Computed values

Calculations on CaReO4 [I4_1/amd, No. 141] with r2SCAN yield a ΔHf of -2.27 eV per atom. With r2SCAN+U, we obtain for Sr16CuCo7Mo8O48 [P-1, No. 2] a calculated density of 5.72 g/cm^3 and an energy above the convex hull of competing phases of 6 meV atom⁻¹. In the lab, PoO2 (Fm-3m) shows a volume of 14.93 Å³/atom (diffraction). Calculations on PoO2 [Fm-3m] with r2SCAN0 yield a volume per atom of 13.1 A^3/atom. Calculations on NaThPd6 [P4/mmm, No. 123] with r2SCAN yield a calculated density of 10.82 g/cm^3, an energy above the convex hull of competing phases of -2 meV atom⁻¹, a cohesive energy per atom of 4.53 eV per atom and a N(EF) of 0.37 per eV per atom. With r2SCAN+rVV10, we obtain for Hg3ZnF4 [R-3, No. 148] a calculated band gap of 1.38 eV. With r2SCAN+U+rVV10, we obtain for Cu7Al2O10 [P-1, No. 2] an elastic shear modulus of 41 GPa and an elastic modulus (E) of 110 GPa. With r2SCAN, we obtain for a PdAuPbP2(110) slab [Cmcm, No. 63] (slab: large) a ΔE_CO* (r2SCAN) of -0.58 eV. With r2SCAN+rVV10, we obtain for Ni3ZnC [Pm-3m] a calculated density of 8.17 g/cm^3, an energy above the convex hull of competing phases of 110 meV atom⁻¹, a cohesive energy per atom of 4.87 eV per atom and a N(EF) of 0.89 per eV per atom. With HSE06+D3, we obtain for In(SeO4)(OH) [P2_1/c, No. 14] a calculated band gap of 4.53 eV. With r2SCAN, we obtain for the (110) surface of La3GeN [Pm-3m] a surface energy per unit area of 0.86 J/m2. With G0W0 from r2SCAN (with r2SCAN's spin-orbit coupling added), we obtain for Tl3AsSe3 [R3m, No. 160] a calculated smallest direct gap from G0W0 with spin-orbit coupling of 1.39 eV and a smallest vertical gap minus band gap by single-shot GW including spin-orbit effects of 0.12 eV. Calculations on Zr(TeO3)2 [P21/c] with r2SCAN yield a calculated density of 5.31 g/cm^3, an energy above the convex hull of competing phases of 36 meV atom⁻¹ and a cohesive energy per atom of 4.96 eV per atom. Calculations on Mg3CdSe4 [P-43m, No. 215] with DD-r2SCANH with spin-orbit coupling yield a DD-r2SCANH minimum direct gap minus fundamental gap of 0.00 eV. Calculations on an Ag5Sb4O12(01-15) slab [R3m, No. 160] with r2SCAN yield a surface energy per unit area of 0.79 J/m2. With PBEsol, we obtain for a Nb6O(101) slab [C2/m, No. 12] an E_vac − EF of 3.67 eV. With r2SCAN, we obtain for a Va(Ga)^× center in BaGa2Se3S [Ama2, No. 40] a change in net magnetic moment per vacancy of 1 μB. Calculations on NbSb3O8 [P-1, No. 2] with PBEsol yield a ΔHf of -1.79 eV per atom. Calculations on Ni9Cu3Ge4P2 [P-62m, No. 189] with r2SCAN yield a calculated density of 8.53 g/cm^3, an energy above the convex hull of competing phases of 104 meV atom⁻¹, a cohesive energy per atom of 4.42 eV per atom and a N(EF) of 0.34 per eV per atom. With r2SCAN+rVV10, with faces that a learned potential relaxed and DFT didn't, we obtain for ZnAs2O4 [Pnma, No. 62] a 5 nm particle formation energy from slabs optimized with a machine learning potential rather than DFT of -1.340 eV per atom. Calculations on Os2Ir7B [P-6m2, No. 187] with r2SCAN yield a magnetic moment per atom of 0.00 μB/atom. Calculations on a Va(Bi)^× center in Y6AgBi2 [P-62m, No. 189] with r2SCAN yield a change in net magnetic moment per vacancy of -1.87 μB. Calculations on the (0001) surface of W3N4 [R-3m] with r2SCAN+rVV10 yield an E_vac − EF of 7.39 eV. With r2SCAN, we obtain for ZnGa2SnN4 [Pmn2_1, No. 31] a calculated density of 6.37 g/cm^3, an energy above the convex hull of competing phases of 10 meV atom⁻¹ and a cohesive energy per atom of 4.06 eV per atom. Calculations on Sr2CuScO3Se [P4/nmm] with r2SCAN yield a volume per atom of 16.3 A^3/atom. Calculations on a Ca3Ga3Ge2SbO14(10-10) slab [P321, No. 150] with r2SCAN yield an E_vac − E_VBM of 6.87 eV. Calculations on MnFe3Al [P2_1/c, No. 14] with r2SCAN yield a lowest formation energy of an AB + BA antisite defect pair of 0.02 eV. With r2SCAN, we obtain for Bi12RuO20 [I23] a ΔHf of -1.23 eV per atom. Calculations on Ni on Cu's site in CuMg2AlTe4 [I-4] with the study of a defect (r2SCAN+rVV10, along one configuration coordinate) yield a room-temperature linewidth of the acceptor emission band of 0.22 eV and a Huang-Rhys factor of the defect of 5.4. With r2SCAN, we obtain for Zr2CuZn2Al [C2/m, No. 12] a mean E_vac for a set of vacancies of 1.90 eV. Calculations on orthorhombic LaTaO4 with HSE06 yield a magnetic moment per atom of 0.00 μB/atom. Calculations on a TiFe40Zn7(001) slab [Cm, No. 8] with RPBE yield a RPBE-calculated carbon adsorption energy ΔE_C* of 3.19 eV, a RPBE-calculated oxygen adsorption energy ΔE_O* of -0.77 eV and a carbon adsorption energy minus oxygen adsorption energy calculated with the RPBE functional of 3.96 eV. With HSE06, we obtain for Li3Ba5Ag2Te5F5 [P-4m2] a volume per atom of 25.0 A^3/atom.